First-principles data

Cs4SnPBr3 (space group P-6m2) by PBE (remark: doubtful) -> density of states within about 0.2 eV of the Fermi level 0.199 states/eV per atom
NbW3S7Se (space group Pm), [100] axis strained by +2%, remaining dimensions unchanged by PBE+D3(BJ) -> density of states within about 0.4 eV of the Fermi level 0.230 states/eV per atom, energy relative to the unstrained cell 4.483 meV/atom, uniaxial stress, positive in tension 4.237 GPa
VSSe, 2D slab, biaxial in-plane strain ε = -1% by PET-OMat-S (machine-learned potential) -> lowest optical phonon at the zone centre (negative if imaginary) 156.5 cm⁻¹
rock salt niobium(IV) carbide by PBEsol -> bulk modulus 322 GPa; vs lab value: bulk modulus = 300 GPa (room-temperature experiment of Brown et al. 1966)
Pb2Hg4S3Te3 (space group P3m1) by PET-MAD-S 1.6 (machine-learned potential) -> formation energy -0.27 eV/atom
2H-germanium, uniaxial [11-20] strain of -2.25% by PBE -> volume 23.6 Å³/atom; vs lab value: unstrained Ge (Fd-3m): volume = 22.64 Å³/atom (298 K, diffraction)
FePtAs (space group P-62m), (0001) plane strained biaxially by -1.2% by PBE -> strain normal to the (0001) plane 1.811 %
wurtzite SiGe by optB88-vdW -> lowest optical phonon at the zone centre (negative if imaginary) 67.62 cm⁻¹